Relaxed structures from a DFT study of Ti on Si's site in Si2CN4 (Aea2)

They can include metastable forms and reference structures, such as a clean host or a free molecule. Learned potentials proposed many of the starting structures, and made any amorphous part.

A periodic cell (C12N48Si23Ti, charge -2), relaxed in HSE06 with forces of up to 0.22 eV/Å left:
84
Lattice="10.9346 0 0 5.4673 -6.963 -7.2743 5.4673 6.963 -7.2743" pbc="T T T"
C 21.407 -0.23 -14.253
C 16.404 0.045 -14.339
N 19.353 -1.17 -11.921
N 13.903 -1.117 -11.852
C 19.141 0.011 -11.902
C 13.656 0.06 -11.831
N 13.404 1.228 -11.751
N 18.904 1.183 -11.815
Si 7.717 -4.16 -9.739
Si 13.183 -4.122 -9.695
Si 15.947 -2.892 -9.679
Si 10.435 -2.796 -9.719
Si 16.944 2.769 -9.706
Si 11.472 2.872 -9.717
Si 14.24 4.151 -9.684
Si 8.704 4.13 -9.648
N 10.762 -1.143 -9.526
C 16.433 -0.054 -9.466
C 10.943 0.042 -9.518
N 16.583 1.139 -9.499
N 11.118 1.229 -9.464
N 16.271 -1.234 -9.391
N 17.139 -3.909 -9.128
N 8.946 -3.195 -8.972
N 11.672 -3.727 -8.949
N 14.415 -3.216 -8.923
N 7.514 3.116 -8.924
N 12.978 3.228 -8.946
N 15.733 3.717 -8.938
N 10.243 3.8 -8.928
Si 11.504 -4.093 -7.271
Si 8.747 -2.864 -7.282
Si 14.173 -2.717 -7.27
N 13.458 -1.155 -7.3
Si 13.142 2.855 -7.275
Si 15.944 4.079 -7.264
Si 10.403 4.182 -7.264
Ti 5.725 -4.432 -7.171
C 13.489 0.034 -7.17
Si 7.718 2.774 -7.249
N 11.127 -5.736 -7.059
N 8.393 -1.194 -7.122
C 8.297 -0.007 -7.066
N 15.468 -6.102 -7.013
N 8.225 1.194 -6.965
N 13.502 1.227 -7.004
N 10.745 5.824 -7.026
N 5.535 5.617 -6.91
N 14.396 3.784 -6.552
N 7.643 -3.824 -6.518
N 13.002 -3.757 -6.505
N 10.311 -3.109 -6.538
N 6.18 3.034 -6.523
N 11.636 3.236 -6.519
N 8.886 3.829 -6.519
N 15.609 -2.797 -6.43
Si 7.658 -4.087 -4.887
Si 14.255 4.156 -4.886
Si 13.149 -4.133 -4.838
Si 10.413 -2.795 -4.848
Si 4.882 -2.693 -4.792
Si 6.058 2.818 -4.83
Si 11.505 2.857 -4.837
Si 8.766 4.215 -4.843
N 10.784 -1.159 -4.579
C 10.954 0.029 -4.627
N 11.119 1.215 -4.632
N 5.759 1.2 -4.484
C 5.456 0.046 -4.386
N 5.16 -1.103 -4.218
N 13.063 3.165 -4.165
N 11.628 -3.77 -4.095
N 6.147 -3.681 -4.104
N 8.91 -3.156 -4.079
N 7.555 3.244 -4.09
N 4.827 3.792 -4.121
N 10.275 3.83 -4.117
N 3.402 -3.192 -4.031
N 2.734 1.164 -2.289
N 8.001 1.178 -2.265
C 2.77 -0.028 -2.206
C 8.245 0.009 -2.2
N 2.805 -1.226 -2.077
N 8.474 -1.168 -2.107

A periodic cell (C12N48Si23Ti, charge -4), relaxed in HSE06 with forces of up to 0.16 eV/Å left:
84
Lattice="10.9346 0 0 5.4673 -6.963 -7.2743 5.4673 6.963 -7.2743" pbc="T T T"
C 16.439 0.013 -14.341
C 10.709 -0.274 -14.142
N 19.386 -1.16 -11.938
N 14.027 -1.093 -11.857
C 19.204 0.03 -11.905
C 13.679 0.058 -11.92
N 13.353 1.204 -11.926
N 19.002 1.213 -11.809
Si 7.718 -4.143 -9.756
Si 11.44 2.85 -9.755
Si 13.169 -4.25 -9.738
Si 15.906 -2.897 -9.694
Si 10.459 -2.848 -9.742
Si 16.866 2.823 -9.699
Si 14.083 4.261 -9.745
N 10.782 -1.181 -9.607
C 10.934 0.007 -9.567
Si 8.683 4.158 -9.635
N 16.211 -1.21 -9.45
C 16.356 -0.023 -9.487
N 11.076 1.196 -9.485
N 16.496 1.176 -9.489
N 17.144 -3.852 -9.151
N 8.953 -3.196 -8.985
N 12.945 3.164 -8.963
N 15.654 3.809 -8.966
N 11.686 -3.732 -8.93
N 14.413 -3.294 -8.9
N 7.456 3.152 -8.926
N 10.199 3.736 -8.918
N 13.377 -1.165 -7.417
Si 11.532 -4.115 -7.271
Si 8.771 -2.857 -7.297
Si 14.177 -2.694 -7.266
Si 7.667 2.78 -7.253
Si 13.111 2.83 -7.298
Si 15.91 4.025 -7.262
Si 10.378 4.153 -7.273
Ti 5.664 -4.217 -7.202
N 8.544 -1.162 -7.165
C 13.432 0.016 -7.216
C 8.372 0.016 -7.108
N 10.768 5.792 -7.051
N 11.167 -5.768 -7.023
N 8.253 1.211 -7.023
N 13.455 1.199 -6.996
N 15.926 -6.085 -6.868
N 5.583 5.5 -6.794
N 14.354 3.76 -6.561
N 7.588 -3.721 -6.533
N 13.019 -3.748 -6.485
N 10.308 -3.168 -6.532
N 6.125 2.926 -6.526
N 11.605 3.203 -6.525
N 8.85 3.837 -6.533
N 15.581 -2.589 -6.374
Si 7.615 -4.079 -4.914
Si 14.269 4.136 -4.894
Si 13.189 -4.088 -4.812
Si 10.391 -2.842 -4.845
Si 6.061 2.656 -4.79
Si 11.489 2.837 -4.84
Si 8.746 4.212 -4.848
Si 4.948 -2.487 -4.712
N 10.747 -1.187 -4.589
C 10.941 -0.002 -4.623
N 11.149 1.18 -4.632
N 5.847 1.105 -4.337
N 6.092 -3.769 -4.154
N 13.04 3.189 -4.173
N 11.636 -3.776 -4.091
N 8.914 -3.256 -4.093
N 7.528 3.315 -4.097
N 4.814 3.711 -4.127
N 10.26 3.802 -4.135
N 3.401 -3.086 -4.023
N 5.492 -1.14 -3.948
C 6.159 -0.032 -3.782
C 7.464 -0.051 -2.797
N 7.974 -1.213 -2.491
N 7.942 1.088 -2.362
N 2.722 1.181 -2.292
C 2.771 -0.008 -2.171
N 2.804 -1.201 -1.989

A periodic cell (C12N48Si23Ti, charge -1, net moment 1 μB), relaxed in DD-RSH-CAM with forces of up to 0.12 eV/Å left:
84
Lattice="10.9346 0 0 5.4673 -6.963 -7.2743 5.4673 6.963 -7.2743" pbc="T T T"
C 16.39 0.031 -14.359
C 21.628 -0.23 -14.233
N 19.376 -1.161 -11.953
N 13.872 -1.13 -11.884
C 13.656 0.045 -11.883
C 19.147 0.01 -11.939
N 18.905 1.175 -11.878
N 13.439 1.216 -11.835
Si 7.704 -4.143 -9.739
Si 13.173 -4.123 -9.68
Si 10.428 -2.802 -9.7
Si 15.907 -2.845 -9.703
Si 16.937 2.788 -9.694
Si 11.455 2.852 -9.704
Si 14.222 4.163 -9.667
Si 8.696 4.141 -9.646
N 16.215 -1.196 -9.458
N 10.752 -1.15 -9.517
C 10.942 0.026 -9.521
C 16.415 -0.026 -9.498
N 11.132 1.204 -9.485
N 16.612 1.15 -9.496
N 17.129 -3.82 -9.101
N 11.668 -3.728 -8.929
N 8.935 -3.21 -8.949
N 14.409 -3.213 -8.904
N 7.49 3.168 -8.905
N 12.951 3.252 -8.937
N 15.701 3.693 -8.922
N 10.219 3.772 -8.92
Si 11.486 -4.116 -7.261
Si 8.763 -2.836 -7.269
Si 14.162 -2.739 -7.251
Si 13.111 2.854 -7.274
Si 15.909 4.018 -7.252
Si 10.383 4.176 -7.262
Ti 5.843 -4.287 -7.223
N 13.582 -1.149 -7.215
C 13.515 0.034 -7.154
Si 7.69 2.778 -7.245
N 11.12 -5.757 -7.067
N 8.461 -1.177 -7.1
C 8.299 -0.002 -7.086
N 13.427 1.219 -7.061
N 10.724 5.819 -7.063
N 8.155 1.181 -7.029
N 15.942 -6.032 -6.943
N 5.498 5.559 -6.935
N 12.979 -3.754 -6.496
N 7.601 -3.745 -6.472
N 10.285 -3.158 -6.506
N 6.164 3.024 -6.497
N 11.621 3.25 -6.509
N 14.376 3.742 -6.528
N 8.874 3.801 -6.512
N 15.601 -2.925 -6.414
Si 14.238 4.155 -4.874
Si 7.683 -4.088 -4.835
Si 13.14 -4.138 -4.833
Si 10.419 -2.789 -4.833
Si 4.879 -2.732 -4.774
Si 6.031 2.802 -4.807
Si 11.482 2.857 -4.84
Si 8.736 4.195 -4.845
N 10.761 -1.145 -4.611
C 10.952 0.032 -4.645
N 11.142 1.208 -4.638
N 5.724 1.19 -4.457
C 5.455 0.031 -4.437
N 5.186 -1.125 -4.348
N 11.633 -3.754 -4.077
N 6.152 -3.707 -4.094
N 8.919 -3.161 -4.057
N 7.527 3.24 -4.071
N 13.023 3.203 -4.14
N 4.798 3.775 -4.096
N 10.239 3.803 -4.113
N 3.401 -3.208 -4.022
C 2.743 -0.008 -2.211
C 8.251 0.02 -2.191
N 2.625 1.176 -2.248
N 8.017 1.187 -2.219
N 2.858 -1.194 -2.128
N 8.481 -1.15 -2.128

A periodic cell (C12N48Si23Ti, charge -3, net moment 1 μB), relaxed in DD-RSH-CAM:
84
Lattice="10.9346 0 0 5.4673 -6.963 -7.2743 5.4673 6.963 -7.2743" pbc="T T T"
C 16.385 0.012 -14.352
C 10.763 -0.041 -14
N 13.771 -1.132 -12.041
C 13.62 0.049 -11.96
N 19.353 -1.17 -11.886
C 19.109 -0.002 -11.883
N 13.47 1.227 -11.847
N 18.839 1.159 -11.832
N 15.723 -3.079 -11.322
Si 7.868 -4.472 -9.782
Si 13.173 -4.097 -9.661
Si 10.404 -2.85 -9.684
N 15.551 -0.819 -9.746
Si 11.493 2.818 -9.691
Si 16.935 2.896 -9.66
Si 14.207 4.176 -9.662
Si 15.924 -2.554 -9.595
C 16.077 0.229 -9.584
Si 8.76 4.127 -9.646
N 10.724 -1.184 -9.518
C 10.959 -0.016 -9.518
N 11.192 1.155 -9.48
N 16.621 1.282 -9.376
N 17.397 -4.974 -9.161
N 11.651 -3.752 -8.912
N 8.927 -3.293 -8.947
N 14.362 -3.185 -8.875
N 7.505 3.239 -8.896
N 12.977 3.226 -8.901
N 10.253 3.703 -8.886
N 15.713 3.836 -8.906
Ti 5.856 -4.152 -7.645
Si 8.728 -2.854 -7.293
Si 11.464 -4.126 -7.243
Si 14.128 -2.738 -7.226
N 8.496 -1.154 -7.201
N 13.468 -1.152 -7.158
C 8.279 0.009 -7.151
Si 7.686 2.812 -7.246
Si 13.136 2.862 -7.221
Si 10.412 4.137 -7.232
Si 15.909 4.18 -7.223
C 13.483 0.035 -7.1
N 8.087 1.188 -7.068
N 10.74 5.797 -7.082
N 11.101 -5.774 -7.036
N 13.476 1.226 -7.005
N 5.419 5.711 -6.876
N 5.222 -5.849 -6.538
N 12.953 -3.775 -6.471
N 7.546 -3.677 -6.48
N 10.262 -3.16 -6.503
N 6.18 3.149 -6.5
N 8.913 3.758 -6.483
N 14.388 3.782 -6.501
N 15.571 -2.886 -6.437
N 11.654 3.264 -6.445
Si 7.647 -4.085 -4.879
Si 13.128 -4.14 -4.808
Si 4.9 -2.765 -4.818
Si 10.389 -2.775 -4.832
Si 6.049 2.816 -4.828
Si 14.228 4.14 -4.834
Si 8.759 4.203 -4.822
C 10.877 0.056 -4.665
N 11.035 1.23 -4.728
Si 11.472 2.881 -4.74
N 10.702 -1.128 -4.596
N 5.824 1.158 -4.633
C 5.515 0.012 -4.522
N 5.231 -1.135 -4.365
N 6.161 -3.708 -4.063
N 11.63 -3.701 -4.058
N 13.042 3.161 -4.107
N 7.532 3.253 -4.056
N 4.801 3.743 -4.084
N 3.43 -3.244 -4.019
N 8.901 -3.175 -4.047
N 3.432 1.085 -2.698
C 3.214 -0.055 -2.425
N 8.366 -1.151 -2.152
C 8.198 0.029 -2.2
N 8.005 1.202 -2.213
N 3.018 -1.2 -2.123

A periodic cell (C12N48Si23Ti, charge -4), relaxed in DD-RSH-CAM with forces of up to 0.17 eV/Å left:
84
Lattice="10.9346 0 0 5.4673 -6.963 -7.2743 5.4673 6.963 -7.2743" pbc="T T T"
C 16.379 0 -14.34
C 10.891 -0.09 -14.227
N 13.728 -1.147 -12.026
C 13.595 0.036 -11.985
N 19.372 -1.178 -11.899
C 19.144 -0.012 -11.89
N 13.454 1.218 -11.91
N 18.907 1.16 -11.835
N 15.682 -3.028 -11.277
Si 13.181 -4.113 -9.665
Si 10.463 -2.808 -9.694
N 15.486 -0.772 -9.679
Si 11.507 2.859 -9.683
Si 16.962 2.901 -9.655
Si 8.772 4.167 -9.656
Si 14.227 4.15 -9.678
Si 7.683 -4.223 -9.569
Si 15.831 -2.499 -9.589
N 10.897 -1.164 -9.547
C 11.038 0.017 -9.543
C 16.062 0.255 -9.545
N 11.181 1.2 -9.506
N 16.657 1.282 -9.369
N 11.667 -3.772 -8.919
N 14.336 -3.169 -8.865
N 9.001 -3.131 -8.935
N 7.528 3.245 -8.901
N 13.012 3.216 -8.927
N 10.263 3.76 -8.91
N 15.728 3.823 -8.903
Ti 5.945 -4.095 -7.897
Si 11.483 -4.15 -7.251
Si 8.754 -2.835 -7.284
Si 14.166 -2.772 -7.202
Si 7.703 2.821 -7.245
Si 13.087 2.858 -7.213
Si 10.458 4.095 -7.207
Si 15.896 4.122 -7.205
N 8.547 -1.139 -7.058
C 8.309 0.02 -7.085
C 13.546 0.016 -7.079
N 8.085 1.193 -7.073
N 13.504 1.205 -7.082
N 10.676 5.802 -7.065
N 5.475 -5.884 -7.008
N 11.148 -5.789 -7.029
N 13.575 -1.177 -7.044
N 5.409 5.658 -6.83
N 12.972 -3.795 -6.468
N 7.544 -3.681 -6.512
N 10.282 -3.198 -6.496
N 15.642 -2.999 -6.478
N 6.182 3.106 -6.498
N 11.663 3.246 -6.493
N 14.391 3.728 -6.479
N 8.912 3.764 -6.488
Si 7.644 -4.086 -4.904
Si 4.926 -2.795 -4.859
N 10.929 1.177 -4.879
Si 13.155 -4.15 -4.808
Si 10.409 -2.818 -4.836
Si 6.043 2.815 -4.815
Si 14.206 4.103 -4.812
Si 8.762 4.194 -4.832
C 10.835 0.004 -4.726
N 10.728 -1.183 -4.598
N 5.234 -1.149 -4.453
C 5.485 0.01 -4.525
N 5.748 1.175 -4.542
N 6.175 -3.703 -4.07
N 11.654 -3.732 -4.057
N 8.918 -3.212 -4.063
Si 11.398 2.651 -4.096
N 7.54 3.226 -4.062
N 4.82 3.771 -4.088
N 3.445 -3.22 -4.039
N 13.051 3.189 -4.008
N 11.457 2.136 -2.45
N 8.407 -1.162 -2.192
C 3.018 0.021 -2.204
C 8.228 0.017 -2.217
N 3.103 1.202 -2.225
N 8.023 1.188 -2.209
N 2.949 -1.181 -2.149

A periodic cell (C12N48Si23Ti, charge -4), relaxed in DD-RSH-CAM:
84
Lattice="10.9346 0 0 5.4673 -6.963 -7.2743 5.4673 6.963 -7.2743" pbc="T T T"
C 16.371 0.001 -14.344
C 10.916 -0.1 -14.177
N 13.724 -1.142 -12.052
C 13.597 0.042 -11.995
N 19.357 -1.189 -11.908
C 19.132 -0.022 -11.896
N 13.462 1.223 -11.905
N 18.893 1.149 -11.837
N 15.68 -3.014 -11.273
Si 13.178 -4.101 -9.662
Si 10.44 -2.82 -9.694
N 15.392 -0.719 -9.717
Si 11.507 2.849 -9.683
Si 16.957 2.903 -9.656
Si 8.775 4.136 -9.659
Si 14.226 4.157 -9.674
Si 7.752 -4.312 -9.629
Si 15.827 -2.433 -9.588
C 15.996 0.29 -9.567
N 10.871 -1.175 -9.546
C 11.02 0.007 -9.539
N 11.168 1.189 -9.499
N 16.632 1.29 -9.369
N 11.653 -3.771 -8.919
N 8.968 -3.162 -8.93
N 14.332 -3.156 -8.863
N 7.526 3.234 -8.901
N 13.013 3.209 -8.931
N 10.261 3.745 -8.907
N 15.732 3.836 -8.907
Ti 5.911 -4.068 -7.85
Si 8.757 -2.826 -7.27
Si 11.478 -4.151 -7.249
Si 14.151 -2.764 -7.2
Si 7.702 2.819 -7.244
Si 13.092 2.858 -7.217
Si 10.457 4.094 -7.209
Si 15.907 4.126 -7.21
N 8.577 -1.131 -7.079
C 8.326 0.026 -7.103
C 13.532 0.017 -7.072
N 8.094 1.195 -7.088
N 13.501 1.204 -7.082
N 10.667 5.804 -7.08
N 11.14 -5.789 -7.022
N 13.548 -1.176 -7.027
N 5.515 -5.897 -6.927
N 5.424 5.643 -6.814
N 12.968 -3.802 -6.47
N 7.552 -3.642 -6.489
N 10.289 -3.184 -6.495
N 15.618 -2.999 -6.462
N 6.182 3.096 -6.5
N 11.669 3.253 -6.497
N 14.399 3.731 -6.496
N 8.913 3.761 -6.489
Si 7.655 -4.079 -4.9
Si 13.147 -4.159 -4.81
Si 4.922 -2.803 -4.845
Si 10.412 -2.805 -4.831
N 10.908 1.197 -4.836
Si 6.048 2.811 -4.819
Si 14.217 4.101 -4.833
Si 8.761 4.2 -4.833
C 10.826 0.02 -4.698
N 10.732 -1.171 -4.582
N 5.759 1.167 -4.556
C 5.488 0.005 -4.528
N 5.229 -1.153 -4.445
N 6.177 -3.713 -4.068
N 11.653 -3.727 -4.056
N 8.925 -3.201 -4.055
Si 11.407 2.678 -4.084
N 7.539 3.232 -4.06
N 4.819 3.758 -4.089
N 3.443 -3.246 -4.036
N 13.08 3.159 -4.042
N 11.534 2.179 -2.434
C 3.069 -0.018 -2.25
N 3.203 1.161 -2.295
N 2.953 -1.208 -2.171
N 8.398 -1.155 -2.185
C 8.225 0.026 -2.209
N 8.028 1.199 -2.201

A periodic cell (C12N48Si23Ti, charge +1, net moment 1 μB), relaxed in DD-RSH-CAM with forces of up to 0.17 eV/Å left:
84
Lattice="10.9346 0 0 5.4673 -6.963 -7.2743 5.4673 6.963 -7.2743" pbc="T T T"
C 16.392 0.017 -14.354
C 10.866 -0.185 -14.277
N 13.883 -1.151 -11.87
N 19.34 -1.168 -11.932
C 13.69 0.027 -11.872
C 19.129 0.004 -11.921
N 18.895 1.173 -11.851
N 13.515 1.204 -11.813
Si 7.721 -4.152 -9.741
Si 13.137 -4.154 -9.697
Si 15.847 -2.911 -9.734
Si 10.423 -2.8 -9.706
Si 11.469 2.828 -9.698
Si 16.978 2.904 -9.713
Si 8.74 4.152 -9.675
Si 14.211 4.165 -9.679
N 10.718 -1.156 -9.484
C 10.94 0.015 -9.499
C 16.411 -0.01 -9.473
N 11.159 1.186 -9.471
N 16.674 1.154 -9.471
N 16.153 -1.176 -9.407
N 17.144 -3.717 -9.04
N 11.655 -3.736 -8.935
N 8.93 -3.22 -8.946
N 14.39 -3.229 -8.921
N 7.512 3.187 -8.922
N 12.966 3.239 -8.941
N 15.693 3.659 -8.926
N 10.239 3.766 -8.932
Si 11.471 -4.139 -7.272
Si 8.766 -2.829 -7.278
Si 14.147 -2.771 -7.26
Si 7.7 2.782 -7.252
Si 13.129 2.843 -7.279
Si 15.899 4.012 -7.252
Si 10.403 4.168 -7.271
Ti 5.933 -4.209 -7.24
N 13.693 -1.159 -7.194
N 11.108 -5.769 -7.059
N 8.35 -1.206 -7.076
C 8.248 -0.02 -7.094
C 13.584 0.026 -7.138
N 8.133 1.167 -7.088
N 13.481 1.209 -7.065
N 5.456 5.593 -7.051
N 10.739 5.803 -7.053
N 5.375 -5.955 -6.926
N 7.586 -3.781 -6.475
N 12.971 -3.766 -6.504
N 10.269 -3.169 -6.517
N 15.632 -3.038 -6.456
N 6.175 3.055 -6.508
N 11.634 3.225 -6.523
N 14.38 3.743 -6.519
N 8.893 3.782 -6.518
Si 10.41 -2.779 -4.854
Si 11.488 2.832 -4.864
Si 8.726 4.172 -4.859
Si 14.229 4.151 -4.863
Si 7.699 -4.12 -4.804
Si 13.146 -4.145 -4.84
Si 4.915 -2.765 -4.787
Si 6.02 2.798 -4.819
N 10.783 -1.153 -4.625
C 10.949 0.027 -4.644
N 11.114 1.207 -4.618
N 5.244 -1.152 -4.464
C 5.466 0.016 -4.508
N 5.688 1.183 -4.499
N 6.166 -3.743 -4.094
N 11.636 -3.739 -4.09
N 3.421 -3.206 -4.056
N 8.917 -3.152 -4.07
N 7.523 3.215 -4.083
N 13.006 3.194 -4.126
N 4.796 3.779 -4.102
N 10.245 3.789 -4.119
N 2.901 -1.183 -2.166
C 2.706 -0.009 -2.2
C 8.262 0.01 -2.186
N 2.499 1.167 -2.188
N 8.002 1.172 -2.205
N 8.53 -1.151 -2.125

A periodic cell (C12N48Si23Ti, charge -2), relaxed in DD-RSH-CAM with forces of up to 0.10 eV/Å left:
84
Lattice="10.9346 0 0 5.4673 -6.963 -7.2743 5.4673 6.963 -7.2743" pbc="T T T"
C 21.539 -0.118 -14.357
C 16.409 0.019 -14.345
N 13.363 1.221 -11.962
N 19.358 -1.154 -11.942
N 13.916 -1.102 -11.852
C 19.153 0.021 -11.933
C 13.637 0.061 -11.929
N 18.934 1.19 -11.871
Si 7.806 -4.241 -9.802
Si 13.157 -4.146 -9.675
Si 10.429 -2.799 -9.696
Si 16.919 2.726 -9.665
Si 11.453 2.858 -9.687
Si 14.212 4.131 -9.674
Si 15.996 -2.975 -9.556
Si 8.679 4.117 -9.596
N 10.766 -1.15 -9.518
C 16.492 -0.112 -9.456
C 10.954 0.025 -9.521
N 11.144 1.202 -9.487
N 16.38 -1.293 -9.437
N 16.606 1.087 -9.433
N 17.202 -4.111 -9.26
N 8.937 -3.21 -8.959
N 11.653 -3.74 -8.919
N 14.395 -3.278 -8.875
N 7.476 3.135 -8.877
N 12.943 3.245 -8.915
N 10.209 3.745 -8.883
N 15.695 3.676 -8.927
Ti 5.735 -4.075 -7.35
Si 8.751 -2.804 -7.287
N 13.494 -1.136 -7.334
Si 15.908 4.107 -7.27
Si 11.469 -4.118 -7.248
Si 14.127 -2.716 -7.248
N 8.571 -1.112 -7.183
C 13.485 0.045 -7.197
Si 7.682 2.809 -7.205
Si 13.118 2.863 -7.248
Si 10.39 4.161 -7.228
N 15.848 -5.93 -7.121
C 8.328 0.042 -7.078
N 10.754 5.806 -7.056
N 11.134 -5.769 -7.049
N 13.456 1.227 -7.041
N 5.442 5.661 -6.984
N 8.112 1.209 -6.935
N 12.943 -3.723 -6.468
N 7.523 -3.599 -6.495
N 10.253 -3.184 -6.497
N 6.162 3.117 -6.488
N 11.624 3.237 -6.475
N 8.885 3.817 -6.468
N 14.382 3.778 -6.541
N 15.512 -2.812 -6.338
Si 7.609 -4.061 -4.893
Si 14.25 4.17 -4.887
Si 13.124 -4.128 -4.812
Si 10.393 -2.829 -4.818
Si 6.032 2.838 -4.813
Si 11.492 2.84 -4.789
Si 8.773 4.206 -4.785
Si 4.836 -2.692 -4.72
N 11.168 1.164 -4.662
N 10.756 -1.186 -4.586
C 10.961 -0.007 -4.638
N 5.716 1.209 -4.528
C 5.433 0.06 -4.41
N 5.156 -1.087 -4.233
N 13.078 3.168 -4.184
N 11.605 -3.804 -4.055
N 6.125 -3.669 -4.063
N 8.886 -3.202 -4.061
N 7.523 3.256 -4.057
N 4.804 3.797 -4.092
N 3.364 -3.197 -3.971
N 10.252 3.77 -4.041
N 2.954 1.13 -2.398
N 7.949 1.147 -2.264
C 2.892 -0.046 -2.235
C 8.22 -0.011 -2.217
N 8.475 -1.176 -2.148
N 2.846 -1.226 -2.033

A periodic cell (C12N48Si23Ti, charge -2, net moment 2 μB), relaxed in DD-RSH-CAM with forces of up to 0.11 eV/Å left:
84
Lattice="10.9346 0 0 5.4673 -6.963 -7.2743 5.4673 6.963 -7.2743" pbc="T T T"
C 16.397 0.04 -14.358
C 21.449 -0.283 -14.239
N 19.377 -1.158 -11.96
N 13.88 -1.119 -11.89
C 19.15 0.013 -11.934
C 13.652 0.055 -11.86
N 13.424 1.221 -11.776
N 18.898 1.175 -11.848
Si 7.705 -4.135 -9.738
Si 13.185 -4.12 -9.683
Si 15.921 -2.854 -9.693
Si 10.437 -2.802 -9.704
Si 16.946 2.792 -9.692
Si 11.469 2.864 -9.709
Si 14.239 4.162 -9.664
Si 8.709 4.14 -9.644
N 16.191 -1.184 -9.461
N 10.757 -1.142 -9.536
C 10.946 0.034 -9.529
C 16.407 -0.019 -9.498
N 11.131 1.213 -9.485
N 16.616 1.158 -9.495
N 17.141 -3.814 -9.146
N 8.954 -3.213 -8.952
N 11.68 -3.722 -8.932
N 14.412 -3.218 -8.907
N 7.505 3.159 -8.906
N 12.965 3.251 -8.933
N 15.721 3.708 -8.917
N 10.234 3.778 -8.915
Si 11.504 -4.103 -7.26
Si 8.763 -2.868 -7.263
Si 14.172 -2.723 -7.253
N 13.498 -1.151 -7.282
Si 13.125 2.855 -7.269
Si 10.394 4.18 -7.258
Ti 5.762 -4.425 -7.205
C 13.48 0.031 -7.182
Si 7.707 2.768 -7.247
Si 15.936 4.037 -7.242
N 11.134 -5.751 -7.076
N 8.458 -1.189 -7.121
C 8.311 -0.015 -7.091
N 13.436 1.218 -7.056
N 10.723 5.828 -7.054
N 15.561 -6.154 -7.014
N 8.188 1.175 -7.021
N 5.536 5.555 -6.872
N 7.653 -3.789 -6.471
N 12.993 -3.753 -6.493
N 10.313 -3.135 -6.512
N 6.181 3.01 -6.501
N 11.634 3.258 -6.506
N 14.394 3.74 -6.532
N 8.885 3.801 -6.511
N 15.589 -2.822 -6.411
Si 7.683 -4.078 -4.853
Si 14.255 4.157 -4.881
Si 13.154 -4.133 -4.83
Si 10.427 -2.786 -4.834
Si 4.888 -2.71 -4.788
Si 6.046 2.804 -4.811
Si 11.495 2.87 -4.829
Si 8.745 4.208 -4.845
N 10.773 -1.139 -4.598
C 10.956 0.04 -4.641
N 11.135 1.218 -4.65
N 5.743 1.19 -4.458
C 5.462 0.035 -4.394
N 5.186 -1.113 -4.259
N 13.048 3.196 -4.154
N 6.161 -3.686 -4.09
N 11.645 -3.745 -4.074
N 8.932 -3.161 -4.051
N 7.539 3.246 -4.075
N 4.814 3.776 -4.1
N 10.249 3.825 -4.121
N 3.417 -3.213 -4.015
N 2.645 1.171 -2.269
N 8.006 1.18 -2.256
C 2.75 -0.012 -2.215
C 8.254 0.018 -2.199
N 2.852 -1.201 -2.12
N 8.487 -1.152 -2.121

A periodic cell (C12N48Si23Ti, charge -4, net moment 2 μB), relaxed in DD-RSH-CAM with forces of up to 0.15 eV/Å left:
84
Lattice="10.9346 0 0 5.4673 -6.963 -7.2743 5.4673 6.963 -7.2743" pbc="T T T"
C 16.359 0.001 -14.363
C 10.802 -0.085 -14.122
N 13.784 -1.157 -12.07
C 13.624 0.022 -11.988
N 19.352 -1.18 -11.927
C 19.12 -0.013 -11.906
N 13.46 1.199 -11.877
N 18.868 1.153 -11.832
N 15.701 -3.058 -11.211
Si 7.948 -4.43 -9.801
Si 13.182 -4.08 -9.651
Si 10.416 -2.832 -9.693
N 15.318 -0.676 -9.735
Si 11.521 2.838 -9.693
Si 16.954 2.909 -9.666
Si 14.233 4.172 -9.694
Si 15.813 -2.368 -9.553
C 15.943 0.321 -9.581
Si 8.77 4.097 -9.645
N 10.727 -1.171 -9.501
C 10.97 -0.003 -9.519
N 11.205 1.164 -9.504
N 16.607 1.299 -9.378
N 13.029 3.215 -8.958
N 11.644 -3.767 -8.923
N 8.938 -3.271 -8.937
N 7.527 3.198 -8.895
N 10.266 3.726 -8.916
N 15.747 3.866 -8.931
N 14.318 -3.124 -8.841
Ti 16.673 -4.056 -7.761
Si 11.476 -4.151 -7.25
Si 8.73 -2.872 -7.273
Si 14.114 -2.71 -7.181
N 8.523 -1.171 -7.176
Si 7.712 2.792 -7.235
Si 13.117 2.883 -7.243
Si 10.469 4.084 -7.223
Si 15.942 4.151 -7.235
N 13.428 -1.148 -7.054
C 8.293 -0.012 -7.13
C 13.493 0.045 -7.092
N 8.081 1.161 -7.053
N 13.539 1.232 -7.095
N 10.644 5.806 -7.111
N 11.135 -5.789 -7.032
N 5.243 -5.884 -6.817
N 5.493 5.658 -6.819
N 12.959 -3.793 -6.47
N 7.562 -3.717 -6.5
N 10.281 -3.18 -6.517
N 6.196 3.104 -6.499
N 11.694 3.266 -6.542
N 8.937 3.725 -6.483
N 14.425 3.774 -6.542
N 15.567 -2.833 -6.407
Si 7.65 -4.104 -4.906
Si 10.406 -2.801 -4.85
Si 14.241 4.129 -4.889
Si 13.145 -4.152 -4.815
Si 4.914 -2.757 -4.801
Si 6.061 2.821 -4.817
Si 8.8 4.175 -4.827
C 10.821 0.036 -4.665
N 10.902 1.22 -4.736
N 10.717 -1.158 -4.623
C 5.506 0.021 -4.458
N 5.791 1.175 -4.547
N 5.237 -1.13 -4.31
N 6.173 -3.711 -4.075
N 11.651 -3.716 -4.066
N 8.92 -3.194 -4.074
N 13.145 3.116 -4.139
N 7.551 3.244 -4.054
N 4.82 3.768 -4.096
N 3.434 -3.249 -4.021
Si 11.46 2.67 -3.968
N 3.413 1.08 -2.433
N 11.799 2.166 -2.354
C 3.166 -0.079 -2.299
N 8.402 -1.136 -2.211
C 8.235 0.046 -2.213
N 8.051 1.222 -2.185
N 2.934 -1.238 -2.132
